{"formula": "In3AlSbAs3", "sg": "Pmm2", "xc": "PET-MAD-S 1.6 (machine-learned potential)", "V/N [Å3/atom]": 28.6}
{"formula": "Bi1 K2 Nb1 O6", "sg": "Fm-3m", "xc": "SevenNet-l3i5 (machine-learned potential)", "E_form [eV/atom]": -1.75}
{"formula": "Al1 Ga1 Ni6", "sg": "P4/mmm", "case": "under biaxial strain of -2% in the (001) plane", "xc": "PBEsol", "V/N [Å3/atom]": 10.8}
{"formula": "Hf1 Se6 Sn1 V1", "sg": "P3m1", "xc": "PBE", "remark": "doubtful: it includes the strain energy of another functional's geometry", "E_form [eV/atom]": -0.72}
{"formula": "Al1 Ni1", "sg": "R-3m", "xc": "LDA", "remark": "without LO-TO splitting", "ω_max(Γ) [cm-1]": 373}
{"formula": "Cs2SiBrI5", "sg": "I4mm", "xc": "r2SCAN", "calculated density [g/cm^3]": 4.413, "average nearest-neighbor distance [Å]": 2.936, "unit-cell parameter a [Å]": 8.141, "length of lattice vector c [Å]": 11.45, "avg. NN distance at the Si site (6 neighbors) [Å]": 2.650}
{"formula": "Nb1 S4 Se4 Sn3", "sg": "Pm", "xc": "r2SCAN", "theoretical band gap Eg [eV]": 0.00}
{"formula": "bromargyrite (silver(I) bromide)", "case": "under biaxial strain of +1% in the (111) plane", "expt.": "unstrained AgBr (Fm-3m): hole mass = 1.71 m_e (single crystal, polaron mass; one of two values from band anisotropy, cyclotron resonance)", "xc": "WC", "remark": "doubtful", "directional harmonic mean hole mass ⟨1/mh*⟩⁻¹ [m_0]": 0.500}
{"formula": "Ga1 Ir2 Pb1", "sg": "P-6m2", "xc": "PET-OMAD-S (machine-learned potential)", "E_form [eV/atom]": 0.13}
{"formula": "WZ gallium(III) arsenide", "xc": "GFN1-xTB (tight binding)", "single-crystal elastic constant C44 [GPa]": 23.84}
{"formula": "O8 Ti3 Zr1", "sg": "P1", "xc": "PBEsol", "calculated density [g/cm^3]": 4.941, "average nearest-neighbor distance [Å]": 1.920, "unit-cell parameter a [Å]": 4.878, "lattice constant b [Å]": 4.950, "length of lattice vector c [Å]": 5.120, "avg. NN distance at the Ti site (7 neighbors) [Å]": 2.042}
{"formula": "cubic BaZrO3", "sg": "Pm-3m", "expt.": "volume = 14.73 Å³/atom (diffraction)", "xc": "PBEsol", "V/N [Å3/atom]": 14.6}